First-principles data

| compound | symmetry | system | method | remark | result | measured |
|---|---|---|---|---|---|---|
| Ni2InBi3 | Amm2, no. 38 | fixed Ag2InBi3 cell | DFT-PBEsol | - | DOS near EF (about ±0.2 eV) 0.823 states/eV per atom | - |
| NiAgCu2Al6 | P3m1, no. 156 | - | DFT (LDA) | - | DOS near EF (about ±0.2 eV) 0.280 states/eV per atom | - |
| Pd3Au2Ga2 | C2/m, no. 12 | uniaxially strained by -2% along [001] | DFT-PBEsol | doubtful: the cells may differ in a second way, such as a distortion that only some of them made, so their differences needn't come from the stated change | DOS near EF (about ±0.2 eV) 0.349 states/eV per atom; strain energy -1.377 meV atom⁻¹; uniaxial stress (tension positive) 0.044 GPa | - |
| CoAu3Ni3 | Imm2 | - | hybrid DFT (HSE06) | - | DOS near EF (about ±0.2 eV) 0.228 states/eV per atom; electron spin polarization in an energy window around EF -15.83 %; highest spin moment of any atom 2.264 Bohr magnetons | - |
| Hf3Pb | Pm-3n, no. 223 | - | DFT (LDA) | - | DOS near EF (about ±0.2 eV) 1.265 states/eV per atom | - |
| VRu3 | Pm-3m, no. 221 | fixed VCo3 cell | DFT (r2SCAN) | - | DOS near EF (about ±0.2 eV) 0.768 states/eV per atom; mean Fermi velocity ⟨vF⟩ 6.432 10⁵ m/s | - |
| FeCoPtAu5 | Pmm2, no. 25 | - | WC | - | DOS near EF (about ±0.2 eV) 0.601 states/eV per atom; electron spin polarization in an energy window around EF -55.31 %; highest spin moment of any atom 3.038 Bohr magnetons | - |
| PdNO2F6 | Cmmm, no. 65 | - | SCAN | - | DOS near EF (about ±0.2 eV) 0.504 states/eV per atom; electron spin polarization in an energy window around EF -93.58 %; highest spin moment of any atom 0.364 Bohr magnetons | - |
| BF2 | P42/mnm, no. 136 | - | DFT (r2SCAN) | - | DOS near EF (about ±0.2 eV) 0.522 states/eV per atom | - |
| fluorite americium dioxide | - | +2.25% equibiaxial strain in (001), other strain components zero | DFT (r2SCAN) | doubtful | DOS near EF (about ±0.2 eV) 0.739 states/eV per atom; mean Fermi velocity ⟨vF⟩ 2.362 10⁵ m/s; electron spin polarization in an energy window around EF 100 % | - |
| B19 TiAu | Pmma, no. 51 | uniaxially strained by -0.75% along [010] | DFT (r2SCAN) | - | DOS near EF (about ±0.2 eV) 0.750 states/eV per atom; mean Fermi velocity ⟨vF⟩ 3.643 10⁵ m/s; electron spin polarization in an energy window around EF 8.33 %; highest spin moment of any atom 0.894 Bohr magnetons; strain energy 0.357 meV atom⁻¹; uniaxial stress (tension positive) -0.718 GPa | unstrained TiAu (orthorhombic Pmma): ordered moment = 0.15 μB (for Ti, neutron diffraction) |
| Nb3S2Te4 | P3m1, no. 156 | - | r²SCAN+SOC | - | DOS near EF (about ±0.2 eV) 1.068 states/eV per atom | - |